{"compound": "Ca1 Ce1 Cu1 O4", "space_group": "Aem2", "system": "biaxially strained by +1% in the (001) plane", "method": "DFT (LDA)", "average volume per atom [Å^3/atom]": 12.1}
{"compound": "Nb1 O6 Pb2 Sb1", "space_group": "Amm2", "system": "biaxially strained by +1% in the (010) plane", "method": "MACE-MPA-0 (machine-learned potential)", "average volume per atom [Å^3/atom]": 20.1}
{"compound": "HgTe", "space_group": "F-43m", "method": "WC", "average volume per atom [Å^3/atom]": 34.9, "experimental value": "volume 34.01 Å³/atom (diffraction)"}
{"compound": "B3 In4 P7", "space_group": "Cm", "system": "lattice parameters set to Ga₄B₃P₇ values", "method": "DFT (PBE)", "average nearest-neighbour interatomic distance [Å]": 2.092, "⟨d⟩ from the In site to its 4 NNs [Å]": 2.430}
{"compound": "Ag1 Cd1 Mg2", "space_group": "Fm-3m", "method": "WC", "softest optical mode frequency at q = 0 (negative if unstable) [cm-1]": 89.37}
{"compound": "InTlTe", "space_group": "Pnma", "system": "on the lattice of AgTlTe", "method": "DFT (PBEsol)", "average nearest-neighbour interatomic distance [Å]": 2.828, "⟨d⟩ from the In site to its 4 NNs [Å]": 2.879}
{"compound": "KLaNb2O6", "space_group": "P4/mmm", "system": "-0.5% biaxial strain in the (100) plane", "method": "MACE-MPA-0 (machine-learned potential)", "E(ε) − E(0) [meV per atom]": 0.766, "mean in-plane stress (negative in compression) [GPa]": -1.848}
{"compound": "Hf1 Se4 Zr1", "space_group": "R-3m", "method": "DFT (PBEsol)", "average volume per atom [Å^3/atom]": 21.1}
{"compound": "SrPbHf2O6", "space_group": "I-42m", "method": "DFT (PBE)", "remark": "doubtful: it includes the strain energy of another functional's geometry", "formation energy per atom [eV/atom]": -2.89}
{"compound": "NaMgBO3", "space_group": "C2/c", "system": "-1% uniaxial strain along [100]", "method": "GLLB-SC", "remark": "doubtful", "reciprocal of the direction-averaged inverse hole effective mass [m_0]": 1.825}
{"compound": "Cd1 S1", "space_group": "P6₃/mmc", "method": "DFT (PBEsol)", "total energy per atom referenced to the zinc-blende (B3) structure [meV per atom]": 127.7}
{"compound": "Ca1 Co1 Fe1 Sb2", "space_group": "I-4m2", "method": "PET-OMat-S (machine-learned potential)", "remark": "not the ground state", "B_0 [GPa]": 72}
{"compound": "Al1 In1 O3", "space_group": "R32", "system": "+2.25% axial strain in the [0001] direction", "method": "DFT (LDA)", "conduction-band effective mass [m_0]": 0.27}
{"compound": "Al2 As1 Sb1", "space_group": "R3m", "method": "DFT (LDA)", "B_0 [GPa]": 63}
{"compound": "KZnCO3F", "space_group": "P-6m2", "method": "DFT (LDA)", "formation energy per atom [eV/atom]": -1.95}
{"compound": "Mg1 O2 Zn1", "space_group": "P3m1", "system": "biaxially strained by +1% in the (0001) plane", "method": "rigid-ion Morse (force field)", "average volume per atom [Å^3/atom]": 11.9}
{"compound": "Ca1 Ni4 Sb12", "space_group": "Im-3", "method": "DFT (PBE)", "maximum local spin moment [μ_B]": 0.000}
{"compound": "As3 N5", "space_group": "Imm2", "system": "biaxially strained by -2.4% in the (100) plane", "method": "DFT (r2SCAN)", "a [Å]": 2.847, "b-axis length [Å]": 13.39, "c lattice constant [Å]": 4.553, "D_calc [g/cm3]": 5.640, "average nearest-neighbour interatomic distance [Å]": 1.805, "shortest As nearest-neighbour distance [Å]": 1.751}
{"compound": "B2 NiAl", "space_group": "Pm-3m", "system": "biaxially strained by +1.6% in the (111) plane", "method": "DFT (r2SCAN)", "N(E) within ~0.2 eV of E_F [states/eV per atom]": 0.409, "mean Fermi speed [10⁵ m/s]": 7.433, "E(ε) − E(0) [meV per atom]": 7.052, "mean in-plane stress (negative in compression) [GPa]": 6.221}
{"compound": "C2 Nb1 V1", "space_group": "P-6m2", "method": "SevenNet-l3i5 (machine-learned potential)", "elastic stiffness c44 [GPa]": 74.45, "Poisson's ratio from the Hill-averaged bulk and shear moduli": 0.373}
{"compound": "N4 Sn3", "space_group": "I-43d", "method": "SevenNet-0+D3(BJ) (machine-learned potential)", "B_0 [GPa]": 78, "experimental value": "N4 Sn3 (γ, spinel, Fd-3m): bulk modulus 149 GPa (equation of state)"}
{"compound": "Mg4 O8 Si1 Sn1", "space_group": "F-43m", "system": "biaxially strained by -1.5% in the (001) plane", "method": "MACE-MPA-0 (machine-learned potential)", "average volume per atom [Å^3/atom]": 10.6}
{"compound": "Ag1 Cl6 Cs1 K1 Sb1", "space_group": "P4₂/mmc", "method": "PET-OMat-S (machine-learned potential)", "average volume per atom [Å^3/atom]": 31.6}
{"compound": "Cd1 Co1 O2", "space_group": "P-4m2", "system": "+1% [110] uniaxial strain, lateral dimensions fixed", "method": "DFT (PBEsol)", "maximum local spin moment [μ_B]": 2.316, "E(ε) − E(0) [meV per atom]": 0.460, "uniaxial tensile stress (negative in compression) [GPa]": 1.415}
{"compound": "As1 Cu2 Mn2 Sb1", "space_group": "P4mm", "system": "+2.4% [001] uniaxial strain, lateral dimensions fixed", "method": "DFT (LDA)", "remark": "not the ground state", "computed bandgap [eV]": 0.00}
{"compound": "B3 Ga1 P4", "space_group": "P-43m", "method": "PBE+D3(BJ)", "formation energy per atom [eV/atom]": -0.21}
{"compound": "beta-Si₃N₄", "space_group": "P6₃/m", "method": "PBE+D4", "computed bandgap [eV]": 4.28, "experimental value": "Si3N4 (amorphous): band gap 5.0 eV (stoichiometric)"}
{"compound": "Cd1 Mg2 Se4 Zn1", "space_group": "P3m1", "method": "DFT (PBEsol)", "a [Å]": 4.171, "c lattice constant [Å]": 13.65, "D_calc [g/cm3]": 4.378, "average nearest-neighbour interatomic distance [Å]": 2.530}
{"compound": "W2Mo2S5Se3", "space_group": "P3m1", "system": "+1.2% biaxial strain in the (0001) plane", "method": "rVV10", "E(ε) − E(0) [meV per atom]": 4.099, "mean in-plane stress (negative in compression) [GPa]": 2.725}
{"compound": "Mo1 O9 W2", "space_group": "Cmmm", "system": "biaxially strained by +2.25% in the (001) plane", "method": "DFT (PBE)", "remark": "doubtful: the gap is so narrow that the bands may be inverted", "reciprocal of the direction-averaged inverse hole effective mass [m_0]": 1.960}
{"compound": "Cu3 Mg3 Sb4", "space_group": "P-43m", "method": "DFT (PBE)", "average volume per atom [Å^3/atom]": 25.0}
{"compound": "In1 Sb3 Se2 Te4", "system": "two-dimensional (2D) nanosheet", "method": "HSE06@PBE", "remark": "doubtful", "electron affinity χ [eV]": 4.28}